DFT results

According to PBEsol, ordered BaSrTiTe₃.₅Se₀.₅ in P1, no. 1 (under 2 GPa) has a calculated electronic band gap of 0.8 eV.
According to DD-RSH-CAM, Sr₂SnO₄ in Cmce, no. 64 ((100) biaxial strain, ε = -3%) has a calculated electronic band gap of 6.6 eV. In the lab, unstrained Sr2SnO4 (Cmce) shows an optical gap of 4.6 eV (roughly, at an unstated temperature, by optical absorption).